Simulation summary

formula	symmetry	system	theory	result	lab value
GaAl3N4	P3m1	C substituting for N (site 2 of 4), under +3% of biaxial strain in the (0001) plane, 1 in 16	PBEsol	computed widest gap near the Fermi level 2.589 eV; computed gap between filled and empty levels 0.000 eV	Al0.75Ga0.25N (alloy, wurtzite, P63mc): band gap = 5.25 eV (film, 300 K, deep-UV photoluminescence)
Li2NbBiO6	R-3	-	PBE	computed widest gap near the Fermi level 1.264 eV; computed gap between filled and empty levels 1.264 eV	-
gamma-CuI	F-43m, No. 216	neutral interstitial I, periodic cell with 32 atoms	LDA	computed widest gap near the Fermi level 1.105 eV; computed gap between filled and empty levels 0.000 eV	undoped CuI (F-43m): band gap = 2.95 eV (298 K)
TiSrGeO5	P21/c, No. 14	neutral missing O atom (site 3 of 5), periodic cell with 32 atoms	r²SCAN	computed widest gap near the Fermi level 2.545 eV; computed gap between filled and empty levels 2.545 eV	-
AlIn3As4	P-43m	Ti substituting for In, 1 in 12	PBE	computed widest gap near the Fermi level 0.575 eV; computed gap between filled and empty levels 0.000 eV	-
Sn2GeSiO8	C2/m, No. 12	-	LDA	computed widest gap near the Fermi level 1.688 eV; computed gap between filled and empty levels 1.688 eV	-
2H ε-GaSe	-	Ge incorporated on the Ga sublattice (site 1 of 2), 2.78% Ge-doped	PBE+D3(BJ)	computed widest gap near the Fermi level 0.488 eV; computed gap between filled and empty levels 0.000 eV	undoped GaSe (layered bulk, P-6m2): band gap = 2.1 eV (photoluminescence)
ordered Si0.5Ge0.5O2	Pnc2, No. 30	Ga incorporated on the Ge sublattice, site fraction 1/4	PBE+D3(BJ)	computed widest gap near the Fermi level 2.936 eV; computed gap between filled and empty levels 0.000 eV	-
AlGaIn4N6	P3m1, No. 156	S incorporated on the N sublattice (site 4 of 6), site fraction 1/18	r²SCAN	computed widest gap near the Fermi level 0.449 eV; computed gap between filled and empty levels 0.000 eV	-
ZnTe	F-43m, No. 216	Sb incorporated on the Te sublattice, site fraction 1/16	PBEsol	computed widest gap near the Fermi level 0.917 eV; computed gap between filled and empty levels 0.000 eV	undoped ZnTe (sphalerite, F-43m): band gap = 2.25 eV (at Γ)
Au2SrSe4	I41/a, No. 88	-	PBE0	computed widest gap near the Fermi level 1.593 eV; computed gap between filled and empty levels 1.593 eV	-
Ge2Sn3SiN8	Pm, No. 6	C incorporated on the N sublattice (site 3 of 8), 12.5% C-doped	HSE06@PBE	computed widest gap near the Fermi level 1.270 eV; computed gap between filled and empty levels 1.270 eV; net spin moment of the cell 1 μB; largest spin moment on one atom 0.242 μB	-
InTe	-	neutral missing In atom in a sheet, periodic cell with 36 atoms	PBEsol	computed widest gap near the Fermi level 0.917 eV; computed gap between filled and empty levels 0.000 eV	-
GeSi3O8	C2	Ga substituting for Si (site 1 of 2), 1 in 12	PBEsol	computed widest gap near the Fermi level 4.490 eV; computed gap between filled and empty levels 0.000 eV	-
ordered In0.2Al0.8Sb	P1, No. 1	-	PBE+D3(BJ)	computed widest gap near the Fermi level 0.865 eV; computed gap between filled and empty levels 0.865 eV	-
ordered Hf0.5Zr0.5O2	P-4m2, No. 115	-	PBE	computed widest gap near the Fermi level 4.284 eV; computed gap between filled and empty levels 4.284 eV	-